Compound	Symmetry	System	Method	Remark	Result	expt.
Co9NbTaTi	P4mm	-	MS2	-	V/N 11.4 Å³/atom	-
MoRe2O9	Cmmm	-	DFT-PBEsol	-	V/N 14.6 Å³/atom	-
WSSe	Cm	ε_[010] = -1.5%, uniaxial	GFN1-xTB (tight binding)	-	hole eff. mass (directional harmonic avg.) 0.676 mₑ; strain-induced change in total energy 2.450 meV atom⁻¹; uniaxial stress (+ tensile, − compressive) -3.013 GPa	-
GaScIn2O6	P-6m2	-	DFT-PBEsol	-	C33 264.4 GPa; C44 75.62 GPa; Poisson's ratio (Voigt–Reuss–Hill average) 0.329; isotropic aggregate VP 6.626 km s⁻¹; isotropic aggregate VS 3.343 km s⁻¹; elastic Debye temperature θD 485.4 K	-
KLaTi2O6	Amm2	-	vdW-DF-C09	-	calculated Eg (direct) 2.080 eV	-
ZnHf2	I4/mmm	-	MACE-MPA-0 (machine-learned potential)	-	formation energy -0.18 eV atom⁻¹	-
Hf2N2S	P63/mmc	-	RPBE	-	GH 69.29 GPa; Young's modulus (Voigt–Reuss–Hill average) 182.4 GPa; C11 273.9 GPa; C12 153.9 GPa; C13 95.98 GPa	-
LaTiO2Te	P4/mmm	-	DFT (LDA)	-	near-Fermi-level density of states (DOS, window half-width ≈ 0.2 eV) 0.438 states/eV per atom	-
TaKO3	Pm-3m	(111) biaxial strain, ε∥ = +2.4%, ε⊥ = 0	GW (G₀W₀@LDA)	-	calculated band gap 3.34 eV	unstrained TaKO3 (Pm-3m): band gap 3.5 eV (powder, diffuse reflectance)
MnCuO2	P-1	at a pressure of 3 GPa	DFT-PBE	-	V/N 11.5 Å³/atom	MnCuO2 (C2/m) at ambient pressure: volume 11.38 Å³/atom (diffraction)
LaCuSbCl	R3m	-	PET-MAD-S 1.6 (machine-learned potential)	without LO-TO splitting	highest optical phonon frequency at Γ 302 cm⁻¹	-
GaBN2	R3m	-	PET-OMAD-S (machine-learned potential)	-	V/N 8.6 Å³/atom	-